DFT results

HSE06 hybrid DFT predicts that hexagonal YNiSb (yttrium nickel antimonide) (P63/mmc, hexagonal) (remark: without LO-TO splitting) has a highest optical phonon frequency at Γ of 232 1/cm.

DFT (PBEsol) gives orthorhombic Sc3TiN4 (scandium titanium nitride) (Cmmm, orthorhombic) a mean atomic volume of 10.6 A^3/atom.

Measurements on TaCo2 (Fd-3m) find a volume of 12.59 Å³/atom (diffraction). MS0 predicts that C15 TaCo2 (Fd-3m) has a mean atomic volume of 12.7 A^3/atom.

DFT-LDA gives tetragonal Mg2ZnN2 (magnesium zinc nitride) (I4/mmm, tetragonal) (-3.6% (100) biaxial strain) a mean atomic volume of 10.9 A^3/atom.

r2SCAN meta-GGA predicts that Ru3ZnGa2 (P4/mmm) has a mean density of states in a window of roughly ±0.2 eV centred on E_F of 1.040 states/eV per atom.

PET-OMat-S (machine-learned potential) gives CsLiZnSe2 (I-4m2) a Hill shear modulus of 14.62 GPa, a modulus of elasticity (Hill average) of 36.26 GPa, an elastic tensor component C11 of 56.11 GPa, an elastic tensor component C12 of 8.25 GPa, an elastic tensor component C13 of 13.65 GPa and an elastic tensor component C33 of 31.11 GPa.

r2SCAN+D3(BJ) predicts that orthorhombic Al3VO4Cl4 (Fmm2, orthorhombic) has a lowest zone-center optical phonon frequency (negative if imaginary) of 112.9 1/cm.

HSE06 hybrid DFT predicts that trigonal CsLiZrF6 (cesium lithium zirconium fluoride) (P312, trigonal) has a bulk modulus of 22 GPa.

PET-MAD-S 1.6 (machine-learned potential) gives trigonal BaPbSO6 (P312, trigonal) (in the unit cell of RaPbSO6) (remark: without LO-TO splitting) a highest optical phonon frequency at Γ of 688 1/cm.

PET-OMAD-S (machine-learned potential) gives tetragonal Sc-Zn-In compound ScZnIn2 (P4/mmm, tetragonal) a bulk modulus of 72 GPa.

DFT (PBEsol) gives cubic Er3InO (erbium indium oxide) (Pm-3m, cubic) a mean density of states in a window of roughly ±0.2 eV centred on E_F of 2.602 states/eV per atom, a spin polarization near E_F of -93.36 % and a maximum site-projected spin moment of 2.419 μ_B.

HSE06 hybrid DFT gives tetragonal Mg-Rh-Cu compound Mg4RhCu (P4/mmm, tetragonal) a computed band-gap energy of 0.00 eV.

r2SCAN meta-GGA predicts that orthorhombic NbCo2B4 (niobium cobalt boride) (Immm, orthorhombic) has a computed band-gap energy of 0.00 eV.

r2SCAN meta-GGA predicts that hexagonal niobium monosulfide (P-6m2, hexagonal) ((10-10) plane strained biaxially by +2%, remaining dimensions unchanged) has a mean density of states in a window of roughly ±0.2 eV centred on E_F of 0.648 states/eV per atom, an avg. Fermi velocity v_F of 5.497 10⁵ m/s, an E_strain of 17.13 meV per atom and an average in-plane stress (σ_xx + σ_yy)/2 (tensile > 0) of 8.358 GPa.

HSE06+D3(BJ) predicts that triclinic HfZrTiTeS5 (P1, triclinic) has a m_h* (harmonic average over directions) of 0.466 m_e and a ΔH_mix relative to HfZrTiS6 (P312) and HfZrTiTe6 (P312) of 17.53 meV per atom.

EAM (force field) gives tetragonal Ni-Cu-Al compound NiCu2Al (P4/mmm, tetragonal) a mean atomic volume of 12.9 A^3/atom.

PET-MAD-S 1.6+D3(BJ) (machine-learned potential) predicts that monoclinic CsRb2Ir3S6 (cesium rubidium iridium sulfide) (Cm, monoclinic) (+1% (001) biaxial strain) has a mean atomic volume of 21.6 A^3/atom.

PET-OMAD-S (machine-learned potential) gives K2SCl6 (Fm-3m) a ΔH_f of -1.07 eV atom⁻¹.

RS-DDH+SOC predicts that monoclinic CaBiS2Br (C2/m, monoclinic) has a computed min. direct gap of 2.684 eV.

AM05 predicts that orthorhombic CsAgSiC (Ama2, orthorhombic) (remark: doubtful: it relaxed to a cell whose proportions differ from the given one's by over 8%) has a computed band-gap energy of 1.23 eV.

rVV10 predicts that monoclinic Hf2SnSSe5 (Cm, monoclinic) has a ΔH_f of -0.96 eV atom⁻¹.

DFT (PBEsol) predicts that tetragonal Zr-Ag-Cd compound ZrAgCd2 (P4/mmm, tetragonal) has a lowest zone-center optical phonon frequency (negative if imaginary) of 83.81 1/cm, an ab-plane electron-phonon resistivity at 300 K of 27.63 μΩ cm, a phonon-limited resistivity along the c axis at 300 K of 47.91 μΩ cm, an EPC constant λ of 0.554 and an electronic MFP λ_e (T = 300 K) of 3.351 nm.

PET-OMat-S (machine-learned potential) predicts that tetragonal W-Ru-Ni compound WRuNi2 (I-4m2, tetragonal) has a mean atomic volume of 12.9 A^3/atom.

SevenNet-0 (machine-learned potential) predicts that monoclinic Y6C2NO3 (C2/m, monoclinic) (remark: without LO-TO splitting) has a highest optical phonon frequency at Γ of 475 1/cm.

DFT (PBEsol) predicts that monoclinic ordered Ge0.25Si0.75 (Cc, monoclinic) has a mean atomic volume of 18.6 A^3/atom.

In the lab, PtS2 (P-3m1) shows a highest zone-centre phonon of 343 cm⁻¹ (film, Raman). GFN1-xTB (tight binding) gives 1T-platinum(IV) sulfide (P-3m1, trigonal) (remark: doubtful: it relaxed to a cell whose proportions differ from the given one's by over 8%; without LO-TO splitting) a highest optical phonon frequency at Γ of 262 1/cm.

SevenNet-0 (machine-learned potential) gives Cu2CdHfS2Se2 (Fmm2) a ΔH_f of -0.67 eV atom⁻¹.

r2SCAN meta-GGA predicts that rhombohedral Cd5SSe3Te (R3m, rhombohedral) has a ΔH_f of -0.72 eV atom⁻¹.

HSE06 hybrid DFT predicts that tetragonal Pb2TiNbO6 (lead titanium niobium oxide) (P4/mmm, tetragonal) has a lowest zone-center optical phonon frequency (negative if imaginary) of -46.13 1/cm.

HSE06 hybrid DFT predicts that rhombohedral Hf-Ir-Co compound Hf2IrCo3 (R-3m, rhombohedral) has a net magnetization of 0.77 μB/atom.

SCAN gives Ti2Cu3Ag (P-6m2) (remark: doubtful: it includes the strain energy of another functional's geometry) a ΔH_f of -0.06 eV atom⁻¹.

DFT-LDA predicts that CuTlGeS4 (I-4) has a CBM effective mass of 0.13 m_e.